Q: What does PBE give for TaSbO5 in I4mm (at 6 GPa)?
A: The calculated min. direct gap is 1.986 eV.

Task: estimate the HSE06@PBE result for LiSnNO in Pca2_1.
Answer: calculated min. direct gap 2.825 eV

When Ga0.75Al0.25As (alloy, F-43m) is measured, the band gap is 1.81 eV (film, 300 K, direct, reflectivity).
Task: estimate the HSE06@PBE result for Ga3AlAs4 in Cm (-3% biaxial strain in the (010) plane).
Answer: calculated min. direct gap 1.231 eV

When unstrained CuInS2 (chalcopyrite, I-42d) is measured, the band gap is 1.53 eV (300 K).
Task: estimate the r2SCAN result for CuAu-ordered copper indium disulfide in P-4m2 (+2% uniaxial strain parallel to [100]).
Answer: calculated min. direct gap 0.263 eV

Task: estimate the HSEsol result for an atomically thin sheet of ordered W0.5Mo0.5Te2.
Answer: calculated min. direct gap 1.613 eV

Q: What does GLLB-SC give for CaCd2ZnO4 in Pm?
A: The calculated min. direct gap is 2.265 eV.

Task: estimate the PBE result for ZrHf2O6 in C222.
Answer: calculated min. direct gap 4.639 eV

Task: estimate the HSE06@PBE result for In2GaAlS6 in P-6m2.
Answer: calculated min. direct gap 1.313 eV

Q: What does HSE06 give for an atomically thin sheet of SnSc2Se4?
A: The calculated min. direct gap is 1.283 eV.

Q: What does PBE0 give for orthorhombic caesium lead bromide?
A: The calculated min. direct gap is 4.534 eV.

Task: estimate the HSE06@PBE result for AgMg2GaS4 in Pmn21.
Answer: calculated min. direct gap 3.419 eV

Task: estimate the B3LYP result for CsAgO in I4/mmm (initially I4/m).
Answer: calculated min. direct gap 3.182 eV

Q: What does HSE06 give for Ruddlesden-Popper distrontium titanate in I4/mmm (at 15 GPa)?
A: The calculated min. direct gap is 3.685 eV.

Q: What does r²SCAN0 give for ScInGa2O6 in R3?
A: The calculated min. direct gap is 5.488 eV.

Q: What does PBE0@PBE give for BaSrHf2O6 in P4/mmm (+1% uniaxial strain parallel to [001])?
A: The calculated min. direct gap is 6.375 eV.

Task: estimate the WC result for SrPbZr2O6 in Pmm2.
Answer: calculated min. direct gap 3.381 eV

Task: estimate the HSE06 result for ordered Hf0.2Zr0.8O2 in I4/m ((100) biaxial strain, ε_∥ = +1.5%, ε_⊥ = 0).
Answer: calculated min. direct gap 5.076 eV

Task: estimate the HSE06@PBE result for Li2TaNbS6 in R3 ((0001) biaxial strain, ε_∥ = +2%, ε_⊥ = 0).
Answer: calculated min. direct gap 1.975 eV

Task: estimate the PBEsol result for InGa2Al3As2P4 in P1.
Answer: calculated min. direct gap 1.433 eV

Q: What does LDA give for ordered Ge0.0625Si0.9375 in Amm2?
A: The calculated min. direct gap is 0.669 eV.

Q: What does PBEsol give for Al2Ga2P3As in Pm (at 1.5 GPa)?
A: The calculated min. direct gap is 1.314 eV.

Q: What does optB88-vdW give for In3Al4P5As2 in Cm?
A: The calculated min. direct gap is 1.082 eV.

Task: estimate the PBE0@PBE result for orthorhombic zinc tin nitride in Pna2_1.
Answer: calculated min. direct gap 1.963 eV

Q: What does LDA give for Cd4HgZnS6 in Cm (at 3 GPa)?
A: The calculated min. direct gap is 0.649 eV.

Q: What does GW (G0W0@PBE) give for WMo3Se3S3Te2 in Pm ((001)-plane biaxial strain: +3%)?
A: The calculated min. direct gap is 0.867 eV.

In experiments on Ga2AlN3 (alloy, P63mc), the band gap is 4.09 eV (film, photoluminescence peak).
Task: estimate the GLLB-SC result for Ga2AlN3 in P3m1 ((0001)-plane biaxial strain: +1.5%).
Answer: calculated min. direct gap 3.484 eV

Task: estimate the PBE result for PbSrTi2O6 in Fm-3m (+2% uniaxial strain along [001]).
Answer: calculated min. direct gap 1.811 eV

Q: What does HSE06@PBE give for Ga3Al3NAs5 in Pmm2?
A: The calculated min. direct gap is 1.209 eV.

Experiment gives Si3N4 (cubic spinel, Fd-3m) a band gap of 4.8 eV (powder, soft X-ray absorption and emission spectroscopy).
Q: What does r2SCAN give for β-Si3N4 in P63/m (started as P63)?
A: The calculated min. direct gap is 5.179 eV.

Experiment gives unstrained ZnS (sphalerite, F-43m) a band gap of 3.7 eV (0 K).
Task: estimate the GW (G0W0@LDA) result for zinc-blende ZnS in F-43m (-3.6% biaxial strain in the (001) plane).
Answer: calculated min. direct gap 3.398 eV

Q: What does PBE give for HfSn3O8 in Pmmm?
A: The calculated min. direct gap is 1.087 eV.

Task: estimate the r2SCAN result for ordered Sc0.8Al0.2N in R-3m.
Answer: calculated min. direct gap 1.714 eV